HfSnS4, sheet by HSE06 → calculated direct gap Eg,dir 1.946 eV
Ti2CdPb in Pmmm by PET-OMAD-S (machine-learned potential) → volume 19.0 A^3/atom
Ti in P6/mmm by GFN1-xTB (tight binding) → elastic stiffness c44 20.69 GPa, Poisson's ratio νH in the Hill approximation 0.370, polycrystalline longitudinal sound velocity 6.723 km s⁻¹, polycrystalline shear wave velocity 3.055 km s⁻¹, elastic Debye temperature θD 389.4 K; vs expt.: C44 70.5 GPa (300 K, measured polycrystal stiffness); Ti (P63/mmc): transverse speed of sound 3182 m/s (293 K); Ti (hcp, P63/mmc): Poisson's ratio 0.33, longitudinal speed of sound 6021 m/s (polycrystal), Debye temperature 420 K (determined near 4 K)
TiHfZrSr3O9 in Amm2, (100) biaxial strain, ε = +0.75% by LDA → orientationally averaged effective hole mass (harmonic average) 1.355 m_0, strain-induced change in total energy 1.556 meV atom⁻¹, average in-plane stress (σxx + σyy)/2 (tensile > 0) 2.767 GPa
fluorite-type In2Pt by LDA (remark: without LO-TO splitting) → highest Γ-point phonon frequency 145 cm^-1
trigonal elemental selenium in P3121 by rev-vdW-DF2 → volume 25.2 A^3/atom; vs expt.: volume 27.10 Å³/atom (diffraction)
BST 50/50 in Amm2, (001) biaxial strain, ε = -1.5% by rigid-ion Morse (force field) (remark: doubtful) → volume 12.3 A^3/atom
PbInLi2 in P63/mmc by r2SCAN → E_form -0.19 eV/atom
stannic sulfide in Fd-3m, under uniaxial strain of -0.8% in the [111] direction by PBEsol → calculated direct gap Eg,dir 1.123 eV; vs expt.: unstrained SnS2 (CdI2 type (C6), P-3m1): smallest direct gap 2.88 eV (direct transition, optical absorption)
Ga2SeS in Pmn21 by LDA (remark: doubtful: it includes the strain energy of another functional's geometry) → E_form -0.57 eV/atom
Ti3ZrSi4 in Pm by PET-OMAD-S (machine-learned potential) → E_form -0.88 eV/atom
cristobalite-type germanium(IV) oxide in P41212, (110) biaxial strain, ε = +0.8% by PBEsol → strain-induced change in total energy 0.026 meV atom⁻¹, average in-plane stress (σxx + σyy)/2 (tensile > 0) 0.333 GPa
A-type gadolinium sesquioxide, (0001) in-plane biaxial strain of +2%, no out-of-plane cell relaxation by r2SCAN → orientationally averaged effective hole mass (harmonic average) 1.022 m_0, maximum spin magnetic moment on a single atom 6.754 Bohr magnetons, strain-induced change in total energy 12.28 meV atom⁻¹, average in-plane stress (σxx + σyy)/2 (tensile > 0) 7.130 GPa
wurtzite SiGe in P63mc, -1.2% uniaxial strain along [11-20] by GFN1-xTB (tight binding) → strain-induced change in total energy 1.167 meV atom⁻¹, uniaxial stress (tension positive) -1.350 GPa
zinc germanium dinitride in P21/c by LDA → calculated direct gap Eg,dir 2.022 eV; vs expt.: ZnGeN2 (Pna21): band gap 3.3 eV (approximate value)
Si2N2O in Cmc21 by MACE-MPA-0 (machine-learned potential) → min. optical phonon freq. at Γ (imag. as negative) 164.8 cm^-1
NiCoMn2 in Pmmm, (100) biaxial strain, ε = +0.75% by PBE (remark: doubtful) → degree of spin polarisation around EF -18.22 %
HfTi4N5 in I4/m by r2SCAN → D(E) averaged from about 0.2 eV below to about 0.2 eV above EF 0.413 states/eV per atom
dihafnium nitride in P42/mnm by WC → D(E) averaged from about 0.2 eV below to about 0.2 eV above EF 0.426 states/eV per atom
Ge2Si3C5 in P3m1, +3% biaxial strain in the (0001) plane by PBEsol → strain-induced change in total energy 31.29 meV atom⁻¹, average in-plane stress (σxx + σyy)/2 (tensile > 0) 14.41 GPa
aluminium arsenide in Pa-3 by MACE-MPA-0 (machine-learned potential) → volume 21.8 A^3/atom; vs expt.: AlAs (F-43m): volume 22.67 Å³/atom (diffraction)
MoSnS4 in P3m1, at a pressure of 4 GPa by AM05 → calculated Eg 0.00 eV
Ge3C in P-4m2 by PBE → elastic stiffness c44 78.82 GPa, Poisson's ratio νH in the Hill approximation 0.224, empirically estimated Vickers hardness 9.172 GPa, polycrystalline longitudinal sound velocity 5.600 km s⁻¹, polycrystalline shear wave velocity 3.338 km s⁻¹, elastic Debye temperature θD 423.7 K
cubic perovskite NbCaO3 in Pm-3m by MACE-MPA-0 (machine-learned potential) → polycrystalline longitudinal sound velocity 7.823 km s⁻¹, polycrystalline shear wave velocity 3.800 km s⁻¹, elastic Debye temperature θD 538.3 K